At the r2SCAN0 level, Tl4PbTe3 (space group I4/mcm) shows a formation energy of -0.45 eV atom⁻¹.
At the r2SCAN+rVV10 level, KAg11V4O16 (space group Pbca) shows a mean atomic volume of 13.9 Å³/atom.
At the r2SCAN with independent particles and HSE06's gap, at long wavelengths level, beryl (Be3Al2Si6O18) (on the r2SCAN structure) shows a refractive index n of 1.54 and an optical anisotropy Δn of 0.00281. In experiments on it, the refractive index is 1.58 (beryl, at 589.3 nm, emerald) and the size of the birefringence is 0.006 (beryl, at 589 nm, uniaxial negative).
At the PBE+D3 level, SiI4 (space group Pa-3) shows a formation energy of -0.32 eV atom⁻¹. In the lab, it shows a formation enthalpy of -0.3928 eV/atom (298 K).
According to PBE+D3, Fe3C-type Pd3Si has a formation energy of -0.65 eV atom⁻¹. When it is measured, the formation enthalpy is -253 kJ/mol, or -0.655 eV/atom (298 K).
At the r2SCAN+rVV10 level, alpha-ThSi2-type lanthanum disilicide shows a lattice parameter along the a axis of 4.360 Å and a c-axis lattice parameter of 13.666 Å. When it is measured, a = 4.305, c = 13.84 Å.
According to revTPSS, anti-NiAs-type chromium(I) hydride has a lattice parameter along the a axis of 2.653 Å and a c-axis lattice parameter of 4.320 Å. In experiments on it, a = 2.719, c = 4.433 Å (powder, 8 K, neutron diffraction).
At the HSE06+D3 level, rock salt lanthanum monoselenide shows a lattice parameter along the a axis of 5.976 Å. Experiment gives it a = 6.067 Å (NaCl type (B1), powder, synchrotron x-ray diffraction).
According to r2SCAN0, Pb3(B3O7)(NO3) (space group Pnma) (on the r2SCAN structure) has a theoretical direct gap E_g^dir of 5.52 eV.
At the r2SCAN+D4, Reuss's bound, as under hydrostatic pressure level, lead bromide fluoride (space group P4/nmm) shows a bulk modulus B of 41 GPa.
At the HSEsol level, PbFeO(BO3) (space group Pnma) shows a shear modulus (isotropic average) of 38.5 GPa, a tensile modulus (isotropic) of 98.2 GPa, an isotropic Poisson's ratio of 0.276, an elastic modulus C11 of 64.4 GPa, an elastic modulus C12 of 43.3 GPa and an elastic modulus C13 of 69.1 GPa.
At the revPBE level, hauerite (manganese disulphide) (space group Pa-3) (remark: in its own antiferromagnetic order) shows a net magnetization of 0.00 μB/atom.
At the PBE level, CdI2-type VCl2 (space group P-3m1) shows a lattice parameter along the a axis of 3.533 Å and a c-axis lattice parameter of 6.863 Å. When it is measured, a = 3.6 Å.
According to r2SCAN+D4, zinc-blende ZnS (space group F-43m) has a formation energy of -0.99 eV atom⁻¹. Experimentally, it has a formation enthalpy of -206 kJ/mol (298 K, thermochemical tables).
At the revPBE+D3 level, Bi2Ge3O9 (space group P63/m) shows a theoretical VBM–CBM gap of 3.06 eV.
According to r2SCAN, bcc columbium has a lattice parameter along the a axis of 3.304 Å. When Nb (Im-3m) is measured, a = 3.301 Å (powder X-ray diffraction).